Calculated properties

HSE06@PBE gives NaPO3 (R3m) (on the lattice of AgPO3) a computed min. direct gap of 4.983 eV.

WC predicts that tetragonal lead titanate has a computed min. direct gap of 2.180 eV.

r2SCAN+rVV10 gives SiO2 (Fd-3m) (+2.4% uniaxial strain along [001]) a computed min. direct gap of 5.759 eV. Measurements on unstrained SiO2 (P42/mnm) find an optical gap of 8.75 eV (single crystal, 290 K, optical absorption threshold).

LAK gives Sn2CSe6 (C222) a computed min. direct gap of 0.164 eV.

BLYP gives ZrTiCo2As2 (P-4m2) a computed min. direct gap of 1.259 eV.

HSE06@PBE gives CsTlAs2F12 (P-1) (-2.4% biaxial strain in the (001) plane) a computed min. direct gap of 6.394 eV.

HSE06@PBE gives MgSrBr4 (R-3m, rhombohedral) a computed min. direct gap of 4.257 eV.

GW (G0W0 from LDA) gives PbSiC2 (P-4m2, tetragonal) a computed min. direct gap of 1.500 eV.